Computed values

With r²SCAN, we obtain for SnIn3O6 (R-3) a ΔH_f of -1.8 eV per atom.
Calculations on Cu6NaKS4 (C2/m) with HSE06 yield a computed band gap E_g of 1.5 eV.
Calculations on Bi7TaO16 (P-1) (temperature: 300) with r²SCAN yield a lattice thermal conductivity along the c axis at 300 K (BTE, r2SCAN) of 3.77 W/m-K.
Calculations on Fe8K5S10 (I4/m) with r²SCAN yield a ρ_calc of 3.34 g/cm^3, an energy relative to competing phases of -7 meV/atom and an E_coh of 4.03 eV per atom.
Calculations on the (110) surface of TaNbRe (I4mm) with PBEsol yield a work function φ of 4.6 eV.
With HSEsol, we obtain for BiLiO2 (Pmn21) a computed band gap E_g of 2.1 eV.
Calculations on CdBa2SbO6 (Fm-3m) with r²SCAN yield a volume of 15 Å3/atom.
With r2SCAN+D4, we obtain for CuGaAlF7 (Cc) a ρ_calc of 4.07 g/cm^3 and an energy relative to competing phases of 83 meV/atom.
With isotropic Eliashberg theory in r2SCAN, we obtain for Dy5AsSe5 (C2/m) an isotropic Eliashberg T_c (r2SCAN) of 0.0 K.
In the lab, CuGeO3 (Pmma) shows a band gap of 3.5 eV (orthorhombic chain germanate, optical absorption). Calculations on orthorhombic CuGeO3 (Pmma) with r²SCAN yield a computed band gap E_g of 1.7 eV.
With phonons at Γ and the response to a field (r2SCAN), we obtain for MoWO6 (Pc) (temperature: 900, bands: hse06, carriers: electrons, doping: 19) a static dielectric constant ε_s (AMSET input) of 25.8 and an effective polar phonon frequency in energy units of 84 meV.
With r²SCAN, we obtain for PtSr2As2 (Immm) a compression modulus of 62 GPa.
Calculations on BiCs3Te3 (Pnma) with r2SCAN+rVV10 yield a lattice thermal conductivity along the a axis at 300 K from the Boltzmann transport equation with r2SCAN of 0.22 W/m-K, a lattice thermal conductivity along the b axis at 300 K (BTE, r2SCAN) of 0.27 W/m-K, a lattice thermal conductivity along the c axis at 300 K (BTE, r2SCAN) of 0.25 W/m-K, a phonon mean-free-path at a normalised accumulated thermal conductivity of 0.5 at 300 K (Peierls–Boltzmann equation, r²SCAN) of 12.4 nm, an average lattice thermal conductivity κ_L at 300 K without isotope scattering (Boltzmann transport equation, r2SCAN) of 0.24 W/m-K and a relative weight of four-phonon processes in the scattering of heat-conducting phonons at 300 K (r2SCAN Boltzmann transport) of 11.0 %.
With r²SCAN, we obtain for Hf3Pd (Cmcm) a shear elastic modulus of 36 GPa and a Young's modulus E of 99 GPa.
Calculations on Ti4P3S (P-6m2) with PBEsol yield a volume of 15 Å3/atom.
With r2SCANh, we obtain for Mn3ClF5 (Cm) a volume of 14 Å3/atom.